Calculated properties

Crystal; Space group; Case; Method; Remark; Result; measured
InGa2P3; #119; -; PBE+D3; -; theoretical band-gap energy 1.4 eV; -
CuInTe2 (copper indium ditelluride); #122; -; DFT (PBEsol); -; atomic volume 30 A^3/atom; volume 29.33 Å³/atom (diffraction)
BiNbTe4; #187; -; PBE+D3(BJ); -; atomic volume 28 A^3/atom; -
Na3Mn2VO8; P-3m1; -; PBE+U; -; atomic volume 13 A^3/atom; -
ordered W0.5Mo0.5Co3; #187; +3% [11-20] uniaxial strain; DFT-LDA; -; "D(E) averaged from about 0.2 eV below to about 0.2 eV above E_F 0.923 states/eV per atom; spin polarization near the Fermi level -4.53 %; maximum atom-resolved spin moment 0.247 μ_B"; -
SnC (tin monocarbide); #186; -1.5% [1-100] uniaxial strain; DFT (PBEsol); -; "cell parameter a 3.516 Å; c lattice constant 11.63 Å; mass per unit volume 6.903 g/cm³; average distance from each atom to its closest neighbor 2.162 Å; minimum first-shell coordination distance d_min of Sn 2.161 Å; largest Sn–ligand distance in the first coordination shell 2.179 Å"; -
ordered Bi2S1.5Te1.5; #12; -; PET-MAD-S 1.6+D3(BJ) (machine-learned potential); -; "isotropic shear modulus μ (Hill approximation) 16.26 GPa; Young's modulus (Voigt–Reuss–Hill average) 41.20 GPa; ν_VRH 0.267"; -
CuAs2; #58; -; DFT-LDA; -; D(E) averaged from about 0.2 eV below to about 0.2 eV above E_F 0.392 states/eV per atom; -
ScAlO3 (scandium orthoaluminate); #8; (100) in-plane biaxial strain of -0.75%; PET-OMat-S+D3(BJ) (machine-learned potential); -; "total energy per atom referenced to zero strain 0.865 meV atom⁻¹; mean in-plane normal stress in the tension-positive convention -1.632 GPa"; -
β-tridymite SiO2; P63/mmc; -1.6% biaxial strain in the (10-10) plane; PET-MAD-S 1.6 (machine-learned potential); -; atomic volume 17 A^3/atom; unstrained SiO2 (P63/mmc): volume 15.23 Å³/atom (diffraction)
MgO (magnesium monoxide); -; -; DFT (r2SCAN); -; ΔH_f -3.0 eV/atom; formation enthalpy -601 kJ/mol (298 K)
MnFeCo2Ni4; #25; -; MEAM (force field); -; "isotropic shear modulus μ (Hill approximation) 78.40 GPa; Young's modulus (Voigt–Reuss–Hill average) 207.2 GPa; ν_VRH 0.322; polycrystalline longitudinal sound velocity 5.910 km s⁻¹; transverse elastic wave velocity in the polycrystal 3.031 km s⁻¹; θ_D from the mean sound velocity 450.8 K"; -
PtIr2Al6; #47; -; DFT (PBEsol); -; "cell parameter a 2.805 Å; b 4.265 Å; c lattice constant 12.82 Å; mass per unit volume 8.024 g/cm³; average distance from each atom to its closest neighbor 2.545 Å; minimum first-shell coordination distance d_min of Pt 2.553 Å"; -
Rb2PbSnI6; #123; -; HSE06@PBE; -; theoretical minimum direct band gap 1.296 eV; -
ordered SnS1.5Se0.5; #156; (0001) in-plane biaxial strain of +0.5%; PBE+D3(BJ); -; atomic volume 23 A^3/atom; -
Ag3SbO3; #161; -; PBE+D3; -; ΔH_f -0.5 eV/atom; -
ordered PbZr0.5Ti0.5O3; #87; (001) in-plane biaxial strain of +3%; DFT (PBEsol); -; atomic volume 13 A^3/atom; -
MgPbGe2N4; #8; -; HSE06@PBE; doubtful: the k-points may have missed a band edge, or a crossing of bands; theoretical band-gap energy 2.2 eV; -
Hf3Nb3C5; #8; (100) in-plane biaxial strain of -3%; DFT (PBE); -; atomic volume 12 A^3/atom; -
CoAl; Cm; -; DFT-LDA; -; net magnetic moment μ 0.0 Bohr magnetons per atom; -
monoclinic MnSb2S4; -; (001) in-plane biaxial strain of -0.75%; r2SCAN+rVV10; -; "cell parameter a 12.47 Å; b 3.773 Å; c lattice constant 15.17 Å; mass per unit volume 4.335 g/cm³; average distance from each atom to its closest neighbor 2.514 Å; minimum first-shell coordination distance d_min of Mn 2.501 Å"; "MnSb2S4 (C2/m): a = 12.747, b = 3.799, c = 15.106 Å (single crystal, single-crystal X-ray diffraction, on the paper's own axes); unstrained MnSb2S4 (Pnma): density 4.512 g/cm³ (single crystal, 295 K, X-ray density, single-crystal X-ray diffraction)"
pyrochlore cadmium pyrotantalate; -; (110) in-plane biaxial strain of +1.5%; DFT (PBEsol); -; "total energy per atom referenced to zero strain 5.166 meV atom⁻¹; mean in-plane normal stress in the tension-positive convention 4.522 GPa"; -
HgAs2O6; P-31m; +2.25% biaxial strain in the (0001) plane; DFT (PBEsol); -; min. optical phonon freq. at Γ (imag. as negative) 95.52 cm⁻¹; -
tetragonal molybdenum(IV) oxide; -; -2% [110] uniaxial strain; DFT (PBE); -; atomic volume 11 A^3/atom; unstrained MoO2 (P42/mnm): volume 11.02 Å³/atom (diffraction)
tetragonal bismuth(III) oxychloride; -; -; PBE+D3(BJ); -; ε(0) 40; -
CSi2N4; #11; +2% [010] uniaxial strain; DFT-LDA; -; theoretical minimum direct band gap 2.056 eV; -
AuTlI4; #14; (001) in-plane biaxial strain of +1.5%; rev-vdW-DF2; -; theoretical band-gap energy 0.1 eV; -
ordered Ga0.625Al0.375N; #8; (001) in-plane biaxial strain of +2.4%, no out-of-plane cell relaxation; HSE06@PBE; -; theoretical band-gap energy 3.4 eV; -
SrPbNb2O6; #123; -; MACE-MPA-0 (machine-learned potential); without LO-TO splitting; top zone-centre optical mode 535 cm⁻¹; -
Mn2Fe2Co10NiPd; I4/mmm; +2% biaxial strain in the (001) plane; MACE-MPA-0 (machine-learned potential); -; atomic volume 12 A^3/atom; -
Pb3ZrTi2O9; #25; (010) in-plane biaxial strain of -4.5%; PET-OMat-S+D3(BJ) (machine-learned potential); -; atomic volume 13 A^3/atom; -
Ga2CO; #187; -; MACE-MPA-0 (machine-learned potential); -; min. optical phonon freq. at Γ (imag. as negative) -254.6 cm⁻¹; -